1. cubic MnCr4Al (F-43m): DFT (LDA) computed band gap 0.00 eV
2. tetragonal ordered Hf0.25Zr0.75O2 (I-42m): DFT (r2SCAN) volume 11.2 Å³ per atom
3. trigonal Zr2PtS6 (P-31m), +2% biaxial strain in (0001), no Poisson relaxation: HSE06+D3 computed band gap 2.13 eV
4. α-PbO2-type GeO2 (Pbcn), -3% biaxial strain in (010), no Poisson relaxation: DFT (r2SCAN) computed smallest direct gap 3.557 eV [experiment: unstrained GeO2 (rutile, P42/mnm): band gap 4.68 eV (10 K, optical absorption)]
5. tetragonal LaMnIn5 (P4/mmm), +1% biaxial strain in (100), no Poisson relaxation: DFT (PBEsol) mean distance to the nearest neighbour 2.928 Å, shortest distance from Mn to its first shell of neighbours 2.766 Å, longest distance from Mn to its first shell of neighbours 2.784 Å
6. BeO (P42/mnm), -3% uniaxial strain along [100]: DFT (r2SCAN) volume 7.0 Å³ per atom [experiment: unstrained BeO (P42/mnm): volume 6.97 Å³/atom (diffraction)]
7. orthorhombic ordered ZrBr2.5Cl0.5 (Amm2): rVV10 (remark: without LO-TO splitting) highest zone-center phonon frequency 291 cm⁻¹
8. hexagonal TaW4ZrN6 (P-6m2), at the lattice parameters of TaW4MoN6: DFT (r2SCAN) mean distance to the nearest neighbour 2.172 Å, mean distance from the Zr site to its 6 nearest neighbours 2.337 Å
9. tetragonal TiMo4Ge3 (I4/mmm): hybrid DFT (HSE06) lowest optical phonon at the zone centre (negative if imaginary) 101.5 cm⁻¹
10. monoclinic NbMo2Pt2Si6 (Cm): PET-OMat-S (machine-learned potential) shear modulus (Hill average) 74.49 GPa, Young's modulus (Hill average) 196.4 GPa, Poisson's ratio (Hill average) 0.318, longitudinal speed of sound in a polycrystal 5.667 km/s, transverse speed of sound in a polycrystal 2.926 km/s, elastic Debye temperature 398.7 K
11. monoclinic CdHgZn2Te4 (Pm), -2.4% isotropic strain within the (001) plane: hybrid DFT (HSE06) computed smallest direct gap 1.291 eV, hole mass (harmonic mean over directions) 0.234 m_e, energy relative to the unstrained cell 9.455 meV/atom, mean in-plane stress, positive in tension -1.885 GPa
12. rhombohedral Pb2Zn3S5 (R3m), P = 6 GPa: TASK computed band gap 1.37 eV
13. hexagonal HfTiAsP (P6_3mc): hybrid DFT (HSE06) bulk modulus 144 GPa
14. orthorhombic K2TeI2Br2 (Fmmm): hybrid DFT (HSE06) computed band gap 2.36 eV
15. tetragonal InCuFe2S4 (I-42m), +0.75% isotropic strain within the (001) plane: DFT (PBEsol) lattice constant a 5.364 Å, lattice constant c 10.46 Å, density 4.615 g/cm³, mean distance to the nearest neighbour 2.273 Å, shortest distance from Cu to its first shell of neighbours 2.267 Å, longest distance from Cu to its first shell of neighbours 2.267 Å
16. trigonal TiTaNbN3 (P3m1), P = 3 GPa: DFT (r2SCAN) lattice constant a 3.044 Å, lattice constant c 7.651 Å, density 9.837 g/cm³, mean distance to the nearest neighbour 2.150 Å, shortest distance from N to its first shell of neighbours 2.109 Å, longest distance from N to its first shell of neighbours 2.235 Å
17. tetragonal Ca2AuCu4As3 (P-4m2), +2.4% biaxial strain in (001), no Poisson relaxation: hybrid DFT (HSE06) computed band gap 0.00 eV
18. monoclinic ZrO2 (P21/c), -4.5% uniaxial strain along [001]: DFT (r2SCAN) lattice constant a 5.146 Å, lattice constant b 5.301 Å, lattice constant c 5.093 Å, density 5.952 g/cm³, mean distance to the nearest neighbour 2.082 Å, shortest distance from O to its first shell of neighbours 2.052 Å [experiment: ZrO2 (P21/c): a = 5.147, b = 5.204, c = 5.313 Å (X-ray powder diffraction, on the paper's own axes); unstrained ZrO2 (baddeleyite, P21/c): density 5.826 g/cm³]
19. In3BN2Sb2 (Pm): HSE06+D3(BJ) computed band gap 0.00 eV
20. K2PtI6 (P4/mnc): PET-OMAD-S (machine-learned potential) volume 36.3 Å³ per atom [experiment: volume 37.90 Å³/atom (diffraction)]
21. cubic CdGa7 (Fm-3m): DFT (LDA) volume 17.8 Å³ per atom
22. rhombohedral BeCd6Te7 (R3): GLLB-SC computed band gap 1.72 eV
23. monoclinic Ti2Si2O7 (C2/m): MACE-MPA-0 (machine-learned potential) lowest optical phonon at the zone centre (negative if imaginary) 92.58 cm⁻¹
24. GaAl2Sb3 (P3m1): rSCAN (remark: doubtful: the cell isn't fully relaxed) volume 29.3 Å³ per atom